Calculated properties

With r²SCAN, we obtain for orthorhombic AsNiSn (space group Pmn2₁) a magnetic moment of 0.0 μB/atom.
Calculations on orthorhombic FeO₄P (space group Cmcm) with r²SCAN yield a max. atomic moment of 3.89 Bohr magnetons, a μ_0M of 0.00 T and a lowest energy among non-FM spin configurations, referenced to FM of -37 meV per magnetic atom. Experiment gives FeO4P (Pnma) an ordered moment of 4.15 μB (for Fe, at 2 K, by neutron diffraction, on a powder).